DFT results

formula  space group  functional  remark  maximum zone-center phonon frequency (no LO-TO splitting) [1/cm]  experiment
perovskite potassium zinc fluoride  -  DFT (r2SCAN)  without LO-TO splitting  425  highest zone-centre phonon 408 cm⁻¹ (at room temperature, by infrared reflectivity, on a single crystal)
Nb3Cr3C  Fd-3m  DFT (r2SCAN)  without LO-TO splitting  677  -
SrGaAs  Pnma, No. 62  r2SCAN+rVV10  without LO-TO splitting  214  -
aluminogermanate sodalite Na4Al3Ge3O12I  -  DFT (r2SCAN)  without LO-TO splitting  965  -
K3Ca2UTe6  C2/m, No. 12  r2SCAN+rVV10  without LO-TO splitting  182  -
Ca2ZnMoO6  R3, No. 146  DFT (r2SCAN)  without LO-TO splitting  799  -
K2Ni(CO3)2·4H2O  P21/c, No. 14  r2SCAN+U+rVV10  without LO-TO splitting  3422  -
HgZn2Te3  Cc, No. 9  r2SCAN+rVV10  without LO-TO splitting  186  -
CdSeO4·H2O  P21/c, No. 14  DFT (r2SCAN)  without LO-TO splitting  3322  -
Rb2AgBrF8  Immm  DFT (r2SCAN)  without LO-TO splitting  585  -
WO2F2 (tungsten difluoride dioxide)  Pmc21, No. 26  r2SCAN+rVV10  has imaginary modes; without LO-TO splitting  1044  -
WO3 (tungsten trioxide)  P21/c, No. 14  DFT (r2SCAN)  without LO-TO splitting  1045  -